| Formula | Space group | System | Method | Mean atomic volume [Å³ per atom] | experiment |
|---|---|---|---|---|---|
| Cd2Zn2SSe3 | Amm2 | - | LDA | 24 | - |
| Zr2Nb2Zn | I4/mmm | - | PET-OMAD-S (machine-learned potential) | 19 | - |
| Cs2AuSb | Cmcm | - | LAK | 45 | - |
| laitakarite (Bi4Se3) | R-3m | -1.5% uniaxial strain along [1-100] | SCAN+rVV10 | 30 | unstrained Bi4Se3 (R-3m): volume 30.08 Å³/atom (diffraction) |
| SrCa2Al | P4mm | - | HSE06 | 37 | - |
| Cu2In | Cmcm | at 2 GPa | HISS | 15 | - |
| ZrRhPtIn | I-4m2 | - | r2SCAN+SOC | 17 | - |
| SnCl4 | P-43m | - | PET-OMAD-S+D3(BJ) (machine-learned potential) | 28 | - |
| ScPdGaAl4 | P4/mmm | - | PBEsol | 17 | - |
| Lu2ZnIn | I4/mmm | - | HSE06 | 23 | - |
| CuAsS | P-3m1 | -2.4% biaxial strain in the (10-10) plane | r2SCAN+SOC | 19 | unstrained CuAsS (Pnma): volume 19.35 Å³/atom (298 K, diffraction) |
| ScAg3As2O8 | C2/m | +2% uniaxial strain along [010] | TM | 13 | - |
| HfSnPtSe6 | R3 | at 1.5 GPa | HSE06+D3(BJ) | 22 | - |
| In3Ga5P2As6 | R3m | at 2 GPa | HSE06 | 24 | - |
| BaAu2Ga2 | I4/mmm | +2.25% uniaxial strain along [001] | vdW-DF-C09 | 23 | - |
| LaSc4P4As | Imm2 | - | r2SCAN | 21 | - |